DFT results

With rVV10, we obtain for Hf₂TaZrS₈ (space group P3m1, no. 156) a volume of 22.1 Å³ per atom.
Calculations on Fe₂Ga₃ (space group P3̄m1, no. 164) with DFT (LDA) yield a volume of 13.5 Å³ per atom.
Calculations on Ta2TiMoSi4 (space group Pmm2) (-1% uniaxial strain along [010]) with HISS yield a volume of 15.0 Å³ per atom.
With r2SCAN+D3(BJ), we obtain for S (space group C2/m, no. 12) a volume of 21.2 Å³ per atom. In experiments on S (Fddd), the volume is 25.76 Å³/atom (298 K, diffraction).
Calculations on Na₅FCl₄ (space group I4/mmm, no. 139) with DFT-r2SCAN yield a volume of 22.0 Å³ per atom.
Calculations on ScInN₂ (space group R3̄m, no. 166) with PET-MAD-S 1.6 (machine-learned potential) yield a volume of 11.9 Å³ per atom.
With DFT-r2SCAN, we obtain for Au (space group Fm-3m) (+1.2% uniaxial strain along [110]) a volume of 17.5 Å³ per atom. As measured, unstrained Au (Fm-3m) has a volume of 16.88 Å³/atom (293 K, diffraction).
With DFT-HSE06, we obtain for Pb₂MgSe₃ (space group Immm, no. 71) (under biaxial strain of +1% in the (001) plane) a volume of 26.8 Å³ per atom.
Calculations on Pd2CuSn (space group Fm-3m) (at 4 GPa) with rSCAN yield a volume of 15.0 Å³ per atom.
With DFT (LDA), we obtain for CrPt₅ (space group Cmmm, no. 65) a volume of 14.2 Å³ per atom.
Calculations on Cu₆GaSb (space group Pmm2, no. 25) with DFT-r2SCAN yield a volume of 13.3 Å³ per atom.
With vdW-DF-cx, we obtain for Bi₂CF₂ (space group P3̄m1, no. 164) a volume of 16.7 Å³ per atom.